With PBE, we obtain for hexagonal AgCu<sub>2</sub>In<sub>2</sub>Ni [P-6m2] (at 3 GPa) a volume change of -2.700 %.

With PBEsol, we obtain for cubic As<sub>3</sub>In<sub>4</sub>Sb [P-43m] (+2% equibiaxial strain in (001)) a volume per atom of 30 Å³/atom.

With PBEsol, we obtain for cubic CdO<sub>6</sub>Sr<sub>2</sub>W [Fm-3m] (with the lattice vectors of Sr<sub>2</sub>MgWO<sub>6</sub>) a nearest-neighbor distance averaged over all atoms of 2.074 Å and a mean distance d<sub>avg</sub> of the 6 nearest atoms from the Cd site of 2.084 Å.

With HSE06@PBE, we obtain for Zn2SiO4 [Pbam] a calculated E<sub>g</sub>^dir of 4.241 eV. Measurements on Zn2SiO4 (willemite, R-3) find a band gap of 5.4 eV.

With AM05, we obtain for hexagonal CCa<sub>2</sub>P<sub>2</sub>Y<sub>2</sub> [P-6m2] (remark: doubtful) an electronic density of states near the Fermi level (within about 0.2 eV) of 0.129 states/eV per atom.

With r2SCAN, we obtain for tetragonal CaO<sub>6</sub>Ru<sub>2</sub>Sr [P4/mmm] (remark: doubtful: it includes the strain energy of another functional's geometry) a ΔH<sub>f</sub> of -2.0 eV atom⁻¹.

Calculations on tetragonal O<sub>6</sub>Sr<sub>2</sub>TiZr [P4/mmm] with AM05 (remark: doubtful: it includes the strain energy of another functional's geometry) yield a ΔH<sub>f</sub> of -3.3 eV atom⁻¹.

With PBEsol, we obtain for Sc2ZnPb [P4/mmm] an electronic density of states near the Fermi level (within about 0.2 eV) of 0.644 states/eV per atom and a ⟨v<sub>F</sub>⟩ of 3.151 10⁵ m/s.

Calculations on tetragonal C<sub>2</sub>HfW [P4/mmm] with r2SCAN yield a ΔH<sub>f</sub> of -0.5 eV atom⁻¹.

With PBEsol, we obtain for alpha-Ga2O3 [R-3c] (+1% uniaxial strain along [0001]) a calculated E<sub>g</sub>^dir of 2.940 eV. Measurements on unstrained Ga2O3 (α (corundum), R-3c) find a smallest direct gap of 5.3 eV.

With PET-MAD-S 1.6 (machine-learned potential), we obtain for orthorhombic Ge<sub>2</sub>N<sub>2</sub>O [Cmc2<sub>1</sub>] a volume per atom of 14 Å³/atom. When it is measured, the volume is 13.68 Å³/atom (diffraction).

Calculations on monoclinic HfNi<sub>4</sub>Si<sub>4</sub>Sr [C2/m] with PBEsol yield an a-axis lattice constant of 10.26 Å, a b lattice parameter of 3.890 Å, a c-axis lattice parameter of 7.819 Å, a volumetric mass density of 7.046 g/cm3, a nearest-neighbor distance averaged over all atoms of 2.384 Å and a lattice angle β of the conventional cell of 112.1 degrees.

Calculations on hcp Nb [P63/mmc] with WC yield an electronic density of states near the Fermi level (within about 0.2 eV) of 1.366 states/eV per atom.

With optB88-vdW, we obtain for rhombohedral AsLi<sub>2</sub>O<sub>6</sub>Sb [R-3] (R-3 ordered phase, 100% dissimilar pairs) (remark: doubtful: it includes the strain energy of another functional's geometry) a total-energy difference E − E(ordered R3) of 1.704 meV per atom.

Calculations on rhombohedral CoFe<sub>2</sub>Ni [R-3m] with MEAM (force field) yield a single-crystal elastic constant C44 of 61.03 GPa, a Poisson's ratio from the Hill-averaged bulk and shear moduli of 0.338, a polycrystalline P-wave velocity of 5.873 km s⁻¹, an isotropic aggregate V<sub>S</sub> of 2.905 km s⁻¹ and a Θ<sub>D</sub> (elastic) of 430.8 K.

Calculations on cubic O<sub>3</sub>SrTi (-0.75% equibiaxial strain in (001)) with PET-MAD-S 1.6 (machine-learned potential) yield a volume per atom of 12 Å³/atom. Experiment gives unstrained O3SrTi (Pm-3m) a volume of 11.91 Å³/atom (diffraction).

With MACE-MPA-0 (machine-learned potential), we obtain for TiNbCSi [R3m] a G<sub>VRH</sub> of 67.55 GPa, a polycrystalline Young's modulus (Hill) of 178.1 GPa, a single-crystal elastic constant C11 of 281.4 GPa, a single-crystal elastic constant C12 of 126.5 GPa, a single-crystal elastic constant C13 of 109.2 GPa and a single-crystal elastic constant C33 of 226.4 GPa.

Calculations on rhombohedral AlBiO<sub>3</sub> [R3m] with PBEsol yield a calculated E<sub>g</sub>^dir of 2.804 eV.

With GFN1-xTB (tight binding), we obtain for tetragonal AlInP<sub>2</sub> [P-4m2] a volume per atom of 24 Å³/atom.

Calculations on tetragonal Ge<sub>2</sub>W [I4/mmm] (+0.5% equibiaxial strain in (100)) with PBEsol yield a volume per atom of 15 Å³/atom.

Calculations on tetragonal GaInSe<sub>2</sub> [P4/mmm] (+1.5% equibiaxial strain in (001)) with PET-OMAD-S (machine-learned potential) (remark: without LO-TO splitting) yield an ω<sub>max</sub>(Γ) of 166 cm^-1.

Calculations on NiAs-type NiTe [P6<sub>3</sub>/mmc] with PBEsol yield a ΔH<sub>f</sub> of -0.2 eV atom⁻¹. Measurements on it find a formation enthalpy of -0.195 eV/atom (NiAs type, 298 K).

Calculations on monoclinic InKP<sub>2</sub>S<sub>7</sub> [C2] (-3% equibiaxial strain in (010)) with PBEsol yield a strain energy of 6.845 meV per atom and an average in-plane normal stress (+ tensile, − compressive) of -1.476 GPa.

With PBE, we obtain for layered perovskite O<sub>4</sub>Sr<sub>2</sub>Ti (+1% equibiaxial strain in (110)) (remark: without LO-TO splitting) an ω<sub>max</sub>(Γ) of 521 cm^-1. In experiments on unstrained O4Sr2Ti (I4/mmm), the highest zone-centre phonon is 578 cm⁻¹ (powder, Raman).

With SevenNet-0 (machine-learned potential), we obtain for rhombohedral Cu<sub>3</sub>S<sub>3</sub>Y [R-3] a ΔH<sub>f</sub> of -0.9 eV atom⁻¹.

With PET-OMat-S (machine-learned potential), we obtain for B2 BeNi (remark: without LO-TO splitting) an ω<sub>max</sub>(Γ) of 487 cm^-1.

Calculations on tetragonal B<sub>4</sub>CoIr<sub>10</sub>Mg<sub>4</sub>Ni [P4/m] (-2.4% equibiaxial strain in (001)) with PBEsol yield a volume per atom of 12 Å³/atom.

With PBEsol+D3(BJ), we obtain for rhombohedral AlGaO<sub>3</sub> [R-3] (remark: doubtful: it includes the strain energy of another functional's geometry) a ΔH<sub>f</sub> of -2.5 eV atom⁻¹.

With PET-OMat-S+D3(BJ) (machine-learned potential), we obtain for monoclinic GeN<sub>4</sub>SnZn<sub>2</sub> [Pc] (at 5 GPa) a volume per atom of 12 Å³/atom.

With MS2, we obtain for rhombohedral LaLuO<sub>3</sub> [R-3c] a hole conductivity effective mass (directional harmonic mean) of 0.968 mₑ.

With PBEsol, we obtain for cubic AsCl<sub>6</sub>CuK<sub>2</sub> [Fm-3m] a volumetric mass density of 2.986 g/cm3, a nearest-neighbor distance averaged over all atoms of 2.647 Å, an a-axis lattice constant of 9.848 Å and a mean distance d<sub>avg</sub> of the 6 nearest atoms from the As site of 2.494 Å.

With r2SCAN+D3(BJ), we obtain for delta-AlHO<sub>2</sub> [Pmn2<sub>1</sub>] (remark: doubtful: it includes the strain energy of another functional's geometry) an energy relative to the Pnma phase of 23.44 meV per atom.